1. CrFeP in Pnma: DFT (r2SCAN) Cr root mean square displacement (1D RMSD) at 0 K 0.039 angstrom, Fe root mean square displacement (1D RMSD) at 0 K 0.034 angstrom, P root mean square displacement (1D RMSD) at 0 K 0.040 angstrom
2. InSe in Pmmn: r2SCAN+rVV10 (remark: without LO-TO splitting) highest-frequency Γ mode without LO–TO splitting 240 1/cm [observed: InSe (gamma (layered), R3m): highest zone-centre phonon 227 cm⁻¹ (Raman)]
3. K₂ZnO₂ in Ibam: DFT (r2SCAN) maximum phonon frequency 505 1/cm, centroid of the phonon DOS 221 1/cm, Debye temperature θD from the average phonon frequency 424 K, largest gap in the phonon spectrum 22 1/cm, ZPVE 41.1 meV per atom, constant-volume specific heat (Cv, 298 K) 0.632 J/(g K)
4. Ag₂CdGeTe₄ in I-4, mobile holes (h⁺): HSE06 + SOC Seebeck coefficient α for a doping density of 1e+18/cm³ at 900 K 218 μV K⁻¹, Seebeck coefficient α for a doping density of 1e+19/cm³ at 900 K 400 μV K⁻¹, Seebeck coefficient α for a doping density of 1e+20/cm³ at 900 K 223 μV K⁻¹, Seebeck coefficient α for a doping density of 1e+21/cm³ at 900 K 86 μV K⁻¹
5. In2AlSb3 in I-4m2: r2SCAN and r2SCAN+rVV10 ion-clamped dielectric constant 12.8, ionic permittivity 1.78, real part of the refractive index 3.58, n_max − n_min 0.019, sub-gap reflectivity R 0.318, electronic polarizability αe 37.4 Å³ per formula unit
6. pyrochlore Bi₂Ir₂O₇: DFT (r2SCAN) (remark: has imaginary modes; may be too low, without LO-TO splitting) maximum phonon frequency 656 1/cm
7. Cr4GeSe8 in F-43m: DFT (r2SCAN) Cr phonon band center 218 1/cm, Ge phonon band center 179 1/cm, Se phonon band center 150 1/cm
8. Ba4Hf3S10 in I4/mmm: r2SCAN+rVV10 percentage change in lattice constant a for a volume change of 1% 0.32, axial strain εc (%) at a volume strain of 1% 0.36
9. ordered Ba₀.₂Ca₀.₈Te in C2/m: HSE06 + SOC thermoelectric power of the undoped crystal at 900 K -257 μV K⁻¹
10. calcite-type AlBO₃ in R-3c: DFT (r2SCAN) cell volume per atom 7.9 Å^3/atom [observed: volume 7.91 Å³/atom (diffraction)]
11. RuTeSe in P2₁3: DFT (r2SCAN) mean force-constant self-term for Ru 245 N/m, mean force-constant self-term for Te 217 N/m, mean force-constant self-term for Se 177 N/m
12. NbCuGa₂ in P4/mmm: DFT (r2SCAN) Nb root mean square displacement (1D RMSD) at 0 K 0.033 angstrom, Cu root mean square displacement (1D RMSD) at 0 K 0.046 angstrom, Ga root mean square displacement (1D RMSD) at 0 K 0.040 angstrom